* orthorhombic Co3Al2B2(061) (space group Cmmm): r2SCAN meta-GGA surface energy 1.78 J/m²
* orthorhombic thallium magnesium chloride(010) (space group Pnma): r2SCAN+rVV10 surface energy 0.35 J/m²
* HP-bismuth oxide: DD-RSH-CAM with spin-orbit coupling calculated band gap 2.97 eV; vs measured: Bi2O3 (α, monoclinic, P21/c): band gap = 2.8 eV
* monoclinic Pb11HgSn4Te16 (space group Cm): HSEsol magnetic moment 0.00 μB per atom
* monoclinic Sr2PtAs2(001) (space group C2/m): the study of adsorption in HSE06 (starting from r2SCAN's structures) adsorption energy of H by HSE06 -0.07 eV, adsorption energy of S by HSE06 -1.21 eV, adsorption energy of H less that of S by HSE06 1.14 eV
* Sr4Sn4O11 (space group P1): r2SCAN meta-GGA formation energy -2.37 eV per atom
* trigonal ordered Zr0.5Ti1.5InN (space group P3m1): r2SCAN meta-GGA shear modulus 97 GPa, Young's modulus 239 GPa
* rhombohedral strontium orthoborate (space group R-3c): DD-r2SCANH with spin-orbit coupling calculated band gap 8.15 eV
* rhombohedral FeAlO3(0001) (space group R-3): the study of adsorption in HSE06+D4 (starting from r2SCAN's structures) adsorption energy of OH by HSE06+D4 1.22 eV
* monoclinic KNa3WO5 (space group C2/m): r2SCAN+rVV10 shear modulus 26 GPa, Young's modulus 68 GPa
* orthorhombic HfAl(210) (space group Pnma): r2SCAN meta-GGA work function 4.23 eV
* cubic AcAlO3 (space group Pm-3m): r2SCAN+rVV10 formation energy -3.68 eV per atom
* monoclinic ordered Sc0.25Ga0.75N(11-1) (space group Cm): band alignment in G0W0 (on r2SCAN's bands) (remark: from the mean of two faces 2.2 eV apart) ionisation energy by G0W0 6.26 eV, electron affinity by G0W0 2.71 eV
* orthorhombic ordered ZnGe0.5Si0.5N2 (space group Pmn21): HSE06 hybrid DFT magnetic moment 0.00 μB per atom
* rhombohedral Ac2InTe (space group R-3m), neutral vacant indium site, In-rich limit: r2SCAN+rVV10 formation energy 1.53 eV
* triclinic Sr7AgRu8F48 (space group P-1): r2SCAN meta-GGA formation energy -2.74 eV per atom
* monoclinic zirconium tritelluride (space group P21/m): r2SCAN+rVV10 formation energy -0.83 eV per atom
* monoclinic BiCu8Mg4Ge4Te15(100) (space group Cm): r2SCAN meta-GGA surface energy 0.31 J/m²
* orthorhombic ThCu3 (space group Pmmn): r2SCAN meta-GGA density 10.07 g/cm³, energy above competing phases 59 meV/atom, cohesive energy 4.51 eV/atom, states at Fermi level 0.79 per eV per atom
* hexagonal thorium dichloride (space group P63/mmc): r2SCAN+rVV10 volume 27.3 Å³ per atom
* triclinic BaBi3Fe3TiO12 (space group P1): r2SCAN meta-GGA volume 13.4 Å³ per atom
* orthorhombic TlBi11In20Se48 (space group F222): HSE06 hybrid DFT band gap by HSE06 1.22 eV
* Ca3GeSi2O9 (space group C2/c): a hybrid's calculation of manganese's light (HSE06 ΔSCF on r2SCAN+U's structure, scaled to measurement) energy of Mn²⁺'s emission 2.095 eV
* ThAsTe (space group P4/nmm): r2SCAN meta-GGA density 8.68 g/cm³, energy above competing phases 11 meV/atom, cohesive energy 5.05 eV/atom, states at Fermi level 0.22 per eV per atom
* CuAu-I ordered InGaAs2 (space group P-4m2): QSGW with the vertex band gap by QSGW with the vertex 0.74 eV, least direct gap by QSGW with the vertex 0.74 eV; vs measured: Ga0.5In0.5As (alloy, F-43m): band gap = 0.72 eV (polycrystal, 300 K, direct, n = 5e16 to 2.5e18 cm-3, photoconductivity), band gap = 0.81 eV
* cubic NbMo(331) (space group Fd-3m): r2SCAN meta-GGA work function 4.01 eV
* tetragonal Fe3Co5 (space group P4/mmm): r2SCAN meta-GGA largest atomic moment 3.06 μB, magnetisation 2.32 T, size of the spin polarisation at Fermi level 54 %, lead of parallel spins over the best other order 203 meV per magnetic atom
* triclinic Sr7Mg16NiO24 (space group P1): PBE0 density 4.12 g/cm³, energy above competing phases 115 meV/atom
* orthorhombic Y2SbS (space group Pnma): DFT (PBEsol) formation energy -1.65 eV per atom
* YWN3 (space group C2/c): r2SCAN meta-GGA calculated band gap 2.71 eV
* orthorhombic Al2SnS4 (space group Cccm): r2SCAN+rVV10 magnetic moment 0.00 μB per atom
* Zr2Fe3Ge (space group P63/mmc), (10-13) surface: r2SCAN meta-GGA surface energy 2.19 J/m²